DFT results

## C4H9NO2S (P-1)
evGW@r²SCAN results
calculated smallest direct gap: 8.821 eV

## Cd₄Ga₆O₁₂S (I-43m)
HSE06 hybrid DFT results
calculated smallest direct gap: 3.535 eV
median energy of the optical transitions: 9.829 eV

## Mg5SnS4Te2 (P3m1), on the lattice of Mg5ZnS4Te2
MS0 results
calculated smallest direct gap: 1.843 eV

## GeO₄W (Pnna), ε_biax = -1% in the (001) plane
HSE06 hybrid DFT results
calculated smallest direct gap: 1.908 eV

## C₁₈H₁₂N₂O₂ (C2), at 6 GPa
HSE06+D3(BJ) results
calculated smallest direct gap: 3.463 eV

## AgAlS2 (P3m1)
DD-RSH-CAM results
calculated smallest direct gap: 3.074 eV
measured: AgAlS2 (I-42d): band gap = 3.13 eV (single crystal, room-temperature gap)

## C₃GaGe₂NSi (Pm)
DFT (PBEsol) results
calculated smallest direct gap: 2.857 eV

## MgS₄Se₂Zn₅ (P3m1), at 4 GPa
HSE06 hybrid DFT results
calculated smallest direct gap: 2.942 eV
hole mass (harmonic mean over directions): 0.452 m_e

## Cd₂CsNa₂O₄Rb (C2)
r²SCANh results
calculated smallest direct gap: 2.532 eV

## Ge₃SeTe₂ (P3m1)
GW (G₀W₀@HSE06) results
calculated smallest direct gap: 0.840 eV

## Pt₂Se₈SnZr (P1)
LDA (VWN) results
calculated smallest direct gap: 0.791 eV

## BiFS (P6₃mc)
HSE06+D3(BJ) results
calculated smallest direct gap: 2.643 eV

## Rb2LaSbTe3S (Pm)
GW (G₀W₀@r²SCAN) results
calculated smallest direct gap: 2.453 eV

## BiNbO₆Sn₂ (R3), under uniaxial strain of +1.5% in the [11-20] direction
evGW@r²SCAN results
calculated smallest direct gap: 4.251 eV

## Al₃As₂B₂P₃ (R3m)
M05 results
calculated smallest direct gap: 2.057 eV

## SrNiO3 (P63mc), -2.25% biaxial strain in the (11-20) plane, other dimensions held
DFT (PBEsol) results
calculated smallest direct gap: 1.194 eV